Computed values

r²SCAN predicts that La3Ir2Zn9 (Immm) has a reflectance at 450 nm of 51 %, a reflectance at 550 nm of 55 %, a reflectance at 633 nm of 56 % and a reflectance at 650 nm of 58 %.
r²SCAN predicts that Sr2ZnAl4Si3 (P-4m2) has a D(E_F) of 0.24 per eV per atom.
r²SCAN predicts that Y3Rh2Ag (P4/mmm) (remark: metallic, and in good metals electrons carry most of the heat) has a κ_e (Wiedemann–Franz, 300 K) of 53 W/(m K), a bulk modulus divided by modulus of rigidity of 3.02, a longitudinal wave velocity of 4.26 km s⁻¹, a shear sound velocity of 2.04 km s⁻¹, an average sound velocity of 2.30 km s⁻¹, a Debye temperature (Θ_D) of 247 K and a minimal lattice thermal conductivity (k_min) of 0.60 W/(m K).
r2SCAN+U gives Mg3FeO4 (P2_1/m) a hole eff. mass (b direction) of 1.7 mₑ.
r²SCAN predicts that Ca2Ni3RhSb4 (P-4m2) has a zz component of the Ca electric-field-gradient tensor in its principal axis system of -0.35 ×10²¹ V/m², an EFG asymmetry parameter η at the Ca site of 0.66, a Ca NQCC (absolute value) of 0.340 MHz, a Ca NQR frequency ν_NQR (highest line) of 0.070 MHz, a zz component of the Rh electric-field-gradient tensor in its principal axis system of -0.31 ×10²¹ V/m² and an EFG asymmetry parameter η at the Rh site of 0.00.
r2SCAN+rVV10 gives SbS6IF6 (P2/c) a V/N of 21 Å³/atom.
r2SCAN+U gives ZnNi2AsO6 (P1) an AFM–PM transition temperature T_N of 98 K, a T_MFA of 155 K, a paramagnetic Curie temperature θ_p of 38 K, a bandwidth of spin-wave excitations of 98 meV and a maximum magnon velocity of 9.3 km s⁻¹.
r2SCAN+rVV10 gives the 99Ru Mössbauer parameters of BaRuGe (P4/nmm) a Ru IS vs. Ru metal of -0.44 mm/s, an electric quadrupole interaction parameter eQV_zz for ruthenium of 0.58 mm/s, a zz component of the Ru electric-field-gradient tensor in its principal axis system of 7.47 ×10²¹ V/m² and an EFG asymmetry parameter η at the Ru site of 0.00.
r²SCAN gives Sr3Zn2Ga3 (Cmcm) an average partial charge on strontium by Bader partitioning of 1.30 e, an average partial charge on zinc by Bader partitioning of -0.52 e and an average partial charge on gallium by Bader partitioning of -0.95 e.
As measured, Tb2FeSi2 (C2/m) has a volume of 19.24 Å³/atom (diffraction). r²SCAN predicts that Tb2FeSi2 (C2/m) has a V/N of 20 Å³/atom.
r2SCAN+rVV10 gives NiAuBi3 (P2_1/m) a Bi 6p PDOS per atom integrated over occupied states of 3.2 and a barycentre of the filled part of the Bi 6p band referenced to the Fermi energy of -3.33 eV.
r²SCAN gives Y2PdZn7 (P-4m2) an average atomic basin volume of yttrium from Bader analysis of 16.6 Å³, an average atomic basin volume of palladium from Bader analysis of 21.9 Å³ and an average atomic basin volume of zinc from Bader analysis of 17.4 Å³.